Ho2Cu2O5 (Pna21): theory against experiment

Volume: calculated: r2SCAN 12.87 Å³/atom; r²SCAN+U 12.89 Å³/atom | lab: 13.09 Å³/atom (diffraction); 13.10 Å³/atom (diffraction)